DFT results

## ordered Sc0.25In0.75N in Pm-3m, -4.5% (001) biaxial strain
HSE06 results
computed lowest direct band-gap energy E_dir: 2.385 eV

## ScInAlN3 in P3m1, +0.75% axial strain in the [11-20] direction
HSE06 results
computed E_gap: 2.5 eV

## GeSi9 in R3m, -2.25% biaxial strain in the (0001) plane
PET-OMAD-S (machine-learned potential) results
atomic volume: 20 Å³/atom

## LiGaTe2 in R-3m
PW91 results
average DOS within approximately ±0.2 eV of the Fermi level: 0.390 states/eV per atom
average electron speed at the Fermi level: 4.387 10⁵ m/s

## ScAlN2 in P3m1
PBE results
static relative permittivity: 12

## In2AlP2As in Imm2, -3% uniaxial deformation along [010], cell otherwise fixed
PBEsol results
avg. NN distance rNN: 2.413 Å
minimum first-shell distance around As: 2.454 Å
longest As bond length in the first coordination shell: 2.600 Å

## ZrVN2 in P-3m1
SevenNet-l3i5 (machine-learned potential) results
atomic volume: 11 Å³/atom

## Sr2HfRuO6 in C2/m, +0.5% biaxial strain in the (100) plane
MACE-MPA-0 (machine-learned potential) results
atomic volume: 13 Å³/atom

## TaCrN2 in P4/mmm, +4.5% biaxial strain in the (001) plane
SevenNet-l3i5 (machine-learned potential) results
elastic strain energy: 51.30 meV per atom
⟨σ∥⟩ (tension positive): 17.29 GPa

## NiSi in Pmmn, -0.75% uniaxial strain along [100]
r2SCAN results
unit cell dimension a: 2.927 Å
unit-cell parameter b: 3.298 Å
lattice constant c: 4.675 Å
ρ: 6.387 g/cm³
avg. NN distance rNN: 2.337 Å
minimum first-shell distance around Si: 2.337 Å
observed: NiSi (Pmmn): a = 3.027 Å (powder XRD, on the paper's own axes); unstrained NiSi (B31 (MnP type), Pnma): density 5.86 g/cm³

## CuSnO2, 2D form, in-plane strain: +1.5%, biaxial
r2SCAN results
mean in-plane 2D stress (positive = tensile): 1.647 N/m

## AlBN2 in Cm, -1.6% (100) biaxial strain
PBEsol results
static relative permittivity: 9

## ordered BaHf0.5Zr0.5O3 in P4/mmm
PBEsol results
remark: doubtful
harmonic average of the effective mass of holes over crystal directions: 1.192 m_e

## RuNiSi2 in P21, +1.6% axial strain in the [001] direction
PBEsol results
elastic strain energy: 2.213 meV per atom
uniaxial stress (tension positive): 3.756 GPa

## IrNi2Au in Pmmm, at 4.5 GPa
PW91 results
remark: doubtful
net spin moment: 0.2 μB/atom

## Pb3Ge5 in P3m1, on the lattice of Sn3Ge5
SCAN results
average DOS within approximately ±0.2 eV of the Fermi level: 0.258 states/eV per atom